Simulation summary

Formula & Space group & Case & Method & Remark & Result & measured \\
\hline
YTi2Ge2 & #139 & - & LDA & - & formation energy -0.75 eV per atom & - \\
Cs2LiInF6 & P-3m1 & - & DD-r2SCANH & - & calculated smallest direct gap 11.22 eV & - \\
Mg4Pt2GaGe & #187 & - & r2SCAN+SOC & - & volume 17.6 Å³ per atom & - \\
MoTe2 & P-6m2 & - & LDA & - & calculated smallest direct gap 1.179 eV & MoTe2 (P63/mmc): smallest direct gap = 1.06 eV (roughly, as the A exciton's energy, at an unstated temperature, by spectroscopic ellipsometry, on exfoliated multilayer flakes) \\
BaAlGaB2O7 & #146 & - & r²SCAN & doubtful & hole mass (harmonic mean over directions) 5.703 m_e & - \\
Si7C & #121 & at 10 GPa & r²SCAN & - & lowest optical phonon at the zone centre (negative if imaginary) 164.7 cm⁻¹; mean lattice thermal conductivity at 300 K 102.9 W/(m K); lattice thermal conductivity across the c axis at 300 K 108.0 W/(m K); lattice thermal conductivity along the c axis at 300 K 92.93 W/(m K); mean lattice thermal conductivity at 300 K with a single isotope of each element 108.5 W/(m K) & - \\
Ti3VAl2C2 & #156 & - & GGA-PBEsol & - & density of states within about 0.2 eV of the Fermi level 0.425 states/eV per atom; shear modulus (Hill average) 120.0 GPa; Young's modulus (Hill average) 285.1 GPa; elastic constant C11 308.7 GPa; elastic constant C12 61.60 GPa; elastic constant C13 85.87 GPa & - \\
NbRu2 & Fd-3m & - & HSE & - & bulk modulus 291 GPa & - \\
Mg3MoN4 & #31 & - & r²SCAN & without LO-TO splitting & highest zone-center phonon frequency 882 cm⁻¹ & - \\
Fe3Cu4Ga & #123 & - & GGA-PBEsol & - & formation energy 0.07 eV per atom & - \\
Zr6Sn2O & #164 & - & r²SCAN & - & density 7.385 g/cm³; mean distance to the nearest neighbour 2.462 Å; lattice constant a 6.360 Å; lattice constant c 5.140 Å; mean distance from the Zr site to its first shell of neighbours 2.271 Å & - \\
TaPd5 & #65 & +2.4% biaxial strain in the (010) plane & r²SCAN & without LO-TO splitting & highest zone-center phonon frequency 206 cm⁻¹ & - \\
Fe2Co3Sn & #164 & - & PBEsol+DMFT & - & largest lasting moment of a d shell in the paramagnet 2.608 μB; largest instantaneous moment of a d shell 2.798 μB & - \\
L12 VPd3 & - & - & MEAM (force field) & not the ground state & volume 14.5 Å³ per atom & VPd3 (I4/mmm): volume = 14.34 Å³/atom (diffraction) \\
Zr2CoSi2 & #71 & - & r²SCAN & - & density of states within about 0.2 eV of the Fermi level 0.550 states/eV per atom & - \\
aluminum niobate & #119 & - & HSE & - & volume 11.3 Å³ per atom & - \\
Ca2Cu2In & #71 & - & r2SCAN+SOC & - & formation energy -0.30 eV per atom & - \\
V3Pd6Zn2Cd & Cmmm & - & SevenNet-0 (machine-learned potential) & - & volume 15.2 Å³ per atom & - \\
GaAl3As2PSb & Pm & +1% biaxial strain in the (001) plane, other dimensions held & GFN1-xTB (tight binding) & without LO-TO splitting & highest zone-center phonon frequency 393 cm⁻¹ & - \\
RaCaSe2 & #166 & - & SOGGA & without LO-TO splitting & highest zone-center phonon frequency 201 cm⁻¹ & - \\
SC16 gallium arsenide & #205 & - & MS-PBEl & doubtful: it includes the strain energy of another functional's geometry & formation energy -0.20 eV per atom & GaAs (F-43m): formation enthalpy = -71 kJ/mol (298 K, thermochemical tables) \\
Be2Hg2ZnS5 & #119 & -3.6% uniaxial strain along [110] & r²SCAN & - & lattice constant a 3.688 Å; lattice constant c 28.52 Å; density 5.530 g/cm³; mean distance to the nearest neighbour 2.276 Å; shortest distance from Hg to its first shell of neighbours 2.536 Å; longest distance from Hg to its first shell of neighbours 2.538 Å & - \\
B2CTe & #122 & - & r²SCAN & - & calculated band gap 0.45 eV & - \\
Mg2AgInSe4 & #121 & - & HSE & - & calculated band gap 2.19 eV & - \\